Simulation summary

Calculations on B4Fe3Ni (Pm, monoclinic) with DFT (LDA) (remark: doubtful: it includes the strain energy of another functional's geometry) yield an E_f of -0.5 eV per atom. With PBE+D3, we obtain for a neutral sulfur antisite on the selenium site in ordered ZnS0.5Se0.5 (P-4m2, tetragonal) (supercell of 32 atoms) a calculated widest gap in the density of states around EF of 1.906 eV and a calculated HOMO-LUMO gap of 1.906 eV. With RPBE, we obtain for the (110) surface of 3C-SiC (F-43m) (6.2 Å film, hydrogen-capped) an EA of 2.4 eV. With PBE+D3(BJ), we obtain for SSeSn (P3m1, trigonal) a mean atomic volume of 24 A^3/atom. Calculations on rutile germanium dioxide(1 0 0) surface (P4_2/mnm, tetragonal) (9.0 Å thick film) with PBE+D3(BJ) (remark: doubtful: it includes the strain energy of another functional's geometry) yield a specific surface energy of 1.2 J/m^2. Calculations on CoGe2NiSi2 (R-3m, rhombohedral) with PET-OMat-S (machine-learned potential) yield a B0 of 140 GPa. Calculations on a neutral vacant silicon site in ordered Sn0.5Si0.5O2 (Cmmm, orthorhombic) (supercell of 24 atoms) with hybrid DFT (HSE06) yield a calculated widest gap in the density of states around EF of 1.650 eV, a calculated HOMO-LUMO gap of 0.108 eV, a total magnetic moment per cell of 4 Bohr magnetons and a highest spin magnetic moment among all atomic sites of 0.670 Bohr magnetons. Calculations on substitutional chlorine on the sulfur site in MoSSe (R3m, rhombohedral) (doped with 11.1% chlorine, biaxially strained by -3% in the ordered crystal's own (0001) plane) with RPBE yield a calculated widest gap in the density of states around EF of 0.826 eV and a calculated HOMO-LUMO gap of 0.000 eV. As measured, MoSSe (Janus 1H monolayer, P3m1) has an optical gap of 1.75 eV (monolayer, 77 K, photoluminescence). Calculations on AgIn2KS4 (I-4, tetragonal) with DFT-PBE yield a lattice parameter a of 6.527 angstrom and a lattice parameter c of 10.52 angstrom. Calculations on a 2D form of rhombohedral graphite (carbon) (4-layer) with rev-vdW-DF2 (remark: doubtful: differences from other cells or methods may come from unequal k-meshes, smearings or other settings) yield a thickness between the outermost atoms of 9.987 angstrom and an avg. interlayer spacing of 3.329 angstrom. With PW91, we obtain for tetragonal Ba122(1 0 1) surface (I4/mmm, tetragonal) (3.8 Å thick film) (remark: doubtful: it includes the strain energy of another functional's geometry) a specific surface energy of 1.1 J/m^2. Calculations on a neutral hydrogen interstitial defect in GaN (gallium nitride) (in the gallium-rich limit, using a cell of 36 atoms) with PW91 (remark: doubtful: it includes the strain energy of another functional's geometry) yield an E_form of 3.1 eV. Calculations on a neutral native potassium interstitial in ordered K0.5Li0.5TaO3 (R3, rhombohedral) (supercell of 30 atoms) with DFT-PBEsol yield a maximum host-atom displacement Δr_max of 3.784 angstrom. With DFT-PBE, we obtain for Co3Cu (Pm-3m) a density of states within about 0.2 eV of the Fermi energy of 1.120 states/eV per atom, an average Fermi velocity of 2.930 10⁵ m/s, a spin polarization near the Fermi level of -73.32 % and a highest spin magnetic moment among all atomic sites of 1.709 Bohr magnetons. With DFT-PBEsol, we obtain for a 2D form of AlHO2 an average in-plane Young's modulus Y2D of 174.8 N/m. With SevenNet-l3i5 (machine-learned potential), we obtain for Ba2HfO4 (I4/mmm) a mean atomic volume of 17 A^3/atom. Calculations on a 2D form of CdCl2-type nickel chloride (2-layer) with DFT-PBE yield a highest spin magnetic moment among all atomic sites of 1.476 Bohr magnetons. With PW91, we obtain for HfTiSi2 (P21/m) (remark: doubtful: it includes the strain energy of another functional's geometry) an E_f of -0.7 eV per atom. With PET-MAD-S 1.6 (machine-learned potential), we obtain for C5MoSi4 (P3m1, trigonal) a B0 of 206 GPa. Calculations on O substituting for N (next to 3 Ge) in Ge3Si3N8 (P-6) (6.25% O) with DFT (r2SCAN) (remark: doubtful: the moment doesn't fit the electron count, so bands are partly filled on this k-mesh) yield a total magnetic moment per cell of 0.851 Bohr magnetons and a highest spin magnetic moment among all atomic sites of 0.091 Bohr magnetons. With DFT (r2SCAN), we obtain for AsIn3PSb(1 0 0) surface (Imm2, orthorhombic) (6.5 Å thick film) an average nearest-neighbor distance ⟨dNN⟩ of 2.635 angstrom, a slab thickness between the outermost nuclei of 5.194 angstrom and a smallest interatomic separation of 2.561 angstrom. With r2SCANh, we obtain for ordered Hg0.25Mg0.5Zn0.25S0.5Se0.5 (Amm2, orthorhombic) (remark: doubtful: it includes the strain energy of another functional's geometry) a ΔH_mix relative to HgZn3S2Se2 (Amm2) and HgMg3S2Se2 (Amm2) of 9.734 meV per atom. Calculations on GaSb (gallium antimonide) with DFT-PBEsol (remark: doubtful: the k-mesh, or the interpolation on it, may be too coarse) yield an arithmetic mean of the Voigt and Reuss shear moduli of 20.93 GPa, a Young's modulus (Voigt–Reuss–Hill average) of 54.22 GPa, an elastic modulus C11 of 70.17 GPa, an elastic modulus C12 of 31.16 GPa, an elastic modulus C44 of 21.93 GPa and a Voigt-Reuss-Hill Poisson ratio ν_VRH of 0.295. Experiment gives it a shear modulus of 34.2 GPa (isotropic average of measured elastic constants), a Young's modulus of 76 GPa (cubic, 298 K), a C11 of 88.4 GPa (cubic, single crystal), a C12 of 40.37 GPa, a C44 of 43.2 GPa (ZnS type, single crystal, adiabatic) and a Poisson's ratio of 0.248 (isotropic average of measured elastic constants). With r2SCAN+D4, we obtain for a neutral vacant boron site (site 2 of 3) in Al2B3GaN6 (Cm, monoclinic) (36-atom supercell, elemental reference states) (remark: doubtful: it includes the strain energy of another functional's geometry) an E_form of 6.7 eV. Calculations on the (11-20) surface of TiS (titanium monosulfide) (P-6m2, hexagonal) (9.8 Å thick film) with BLYP (remark: doubtful: it includes the strain energy of another functional's geometry) yield a specific surface energy of 1.2 J/m^2. Calculations on a 2D form of ordered GaTe0.5Se0.5 (P3m1, trigonal) (1-layer slab) with PBE+D3 (remark: doubtful) yield an EA of 4.2 eV. With DFT-PBE, we obtain for a neutral vacant phosphorus site in HgLiP (R3m, rhombohedral) (referenced to the elemental phases, 24 atoms per supercell, biaxial ε∥ = +3% in (111)) (remark: doubtful) an E_form of 1.0 eV. With revPBE, we obtain for a neutral vacant oxygen site (site 2 of 2) in ordered LiTa0.5Nb0.5O3 (R3, rhombohedral) (40-atom supercell, elemental reference states) (remark: doubtful: it includes the strain energy of another functional's geometry) an E_form of 6.0 eV. With DFT-PBEsol, we obtain for Hf substituting for Ti in a sheet of CdTiCl6 (1 in 4) a substitution energy of -1.6 eV. With PET-OMat-S (machine-learned potential), we obtain for CGeSi2(11-20) surface (P3m1, trigonal) (3.5 Å thick film) a specific surface energy of 0.4 J/m^2. Calculations on Hf3Zr2S9Se (Cm) with r2SCAN+D3(BJ)-ATM yield a direction-averaged hole mass mh (harmonic mean) of 0.746 m0. With DFT-PBE, we obtain for a sheet of TiPtSe3Te (remark: doubtful) a density of states within about 0.4 eV of the Fermi energy of 0.225 states/eV per atom.